1. tetragonal ZnF2: PBEsol ρ_calc 4.907 g/cm³, a 4.722 Å, cell length c 3.138 Å, mean distance between the zinc site and the 6 closest atoms 2.039 Å [experimental value: density 4.84 g/cm³ (tetragonal), a = 4.703, c = 3.134 Å (296 K)]
2. InAlPSb (P3m1): PET-OMat-S (machine-learned potential) atomic volume 28.2 Å³ per atom
3. Cu2ZnSnSe4 (Pmn21): r²SCAN ρ_calc 5.629 g/cm³, average nearest-neighbor distance 2.433 Å, a 8.016 Å, lattice parameter b 6.960 Å, cell length c 6.632 Å, mean separation ⟨d⟩ between selenium and its 4 closest neighbors 2.470 Å [experimental value: Cu2ZnSnSe4 (I-4): density 5.643 g/cm³ (calculated from measured lattice parameters)]
4. ordered CuIn0.5Ga0.5O2 (C2/m): r²SCAN ρ_calc 6.310 g/cm³, average nearest-neighbor distance 1.902 Å, a 11.65 Å, lattice parameter b 3.132 Å, cell length c 5.477 Å, lattice angle β of the conventional cell 98.50 °
5. ordered GaAs0.5Sb0.5 (P4/nmm), at the lattice parameters of In2AsSb: r²SCAN average nearest-neighbor distance 2.785 Å, mean distance between the gallium site and the 6 closest atoms 3.033 Å
6. WVTe4 (R3m), at the lattice parameters of WMoTe4: r2SCAN+rVV10 average nearest-neighbor distance 2.708 Å, mean distance between the vanadium site and the 6 closest atoms 2.693 Å
7. Ca2HfTaN4 (P2/m): r²SCAN formation energy per atom -1.63 eV per atom
8. HfVBr6 (P-31m): PET-OMat-S+D3(BJ) (machine-learned potential) formation energy per atom -1.46 eV per atom
9. Mg2CaBN3 (P6_3/mmc): optB88-vdW atomic volume 14.7 Å³ per atom
10. SrThBr6 (R-3), -1% equibiaxial strain in (0001): PBEsol static dielectric constant 8.1
11. CsCaP (P4/nmm), pressurized to 4 GPa: PBE0 theoretical minimum direct energy gap 3.743 eV
12. PbCd2SeTe2 (Cm), +1.5% uniaxial deformation along [010]: PBEsol total energy per atom referenced to zero strain 0.713 meV/atom, σ (uniaxial, tension positive) 0.431 GPa
13. Mg2Sc6O (Fm-3m): r²SCAN formation energy per atom -0.72 eV per atom
14. ordered Ca2SnTe3.5Se0.5 (Pm): PBEsol softest optical mode frequency at q = 0 (negative if unstable) 23.51 cm⁻¹
15. GaAlAsSb (R3m): r²SCAN softest optical mode frequency at q = 0 (negative if unstable) 42.82 cm⁻¹
16. ordered AlAs0.8Sb0.2 (Imm2): HISS CBM effective mass 0.31 m₀